Simulation summary

When Rb3KZn2Pb2 in Pm is calculated with r²SCAN, the cell volume per atom is 39.5 Å3/atom. We ran r²SCAN on NbRu5Ge4 in P4/mmm and found that its cell volume per atom is 14.0 Å3/atom. We ran HSE on Cu2CdGeSeS3 in P1 (P1 order with 50% unlike pairs) and found that its cell volume per atom is 20.9 Å3/atom. When AuAsSe in P21/m is calculated with r²SCAN, the cell volume per atom is 20.8 Å3/atom. When wurtzite-derived zinc silicon nitride is calculated with r²SCAN, the cell volume per atom is 10.3 Å3/atom. When zinc-blende InP in F-43m is calculated with r²SCAN, the cell volume per atom is 25.7 Å3/atom. When it is measured, the volume is 25.41 Å³/atom (diffraction). When MgVO3 in Cmcm (+0.8% biaxial strain in the (100) plane) is calculated with MACE-MPA-0 (machine-learned potential), the cell volume per atom is 14.8 Å3/atom. Experiment gives unstrained MgVO3 (Cmmm) a volume of 13.88 Å³/atom (diffraction). We ran MS0 on Ce2O2Cl5 in Cmmm (-1.5% biaxial strain in the (010) plane) and found that its cell volume per atom is 26.4 Å3/atom. When PdNi2InSb in P3m1 (+3% biaxial strain in the (0001) plane) is calculated with BEEF-vdW, the cell volume per atom is 17.9 Å3/atom. When Zr2MnZn in P4/mmm (at 7.5 GPa) is calculated with r²SCAN, the cell volume per atom is 16.3 Å3/atom. When Ca5Au4Mg in P4/mmm (+1.2% uniaxial strain along [001]) is calculated with GGA-PBEsol, the cell volume per atom is 24.3 Å3/atom. When Sr2CuO2Cl2 (strontium copper oxychloride) in I4/mmm (+3% uniaxial strain along [110]) is calculated with PET-OMat-S (machine-learned potential), the cell volume per atom is 18.5 Å3/atom. Experimentally, unstrained Sr2CuO2Cl2 (I4/mmm) has a volume of 17.63 Å³/atom (diffraction).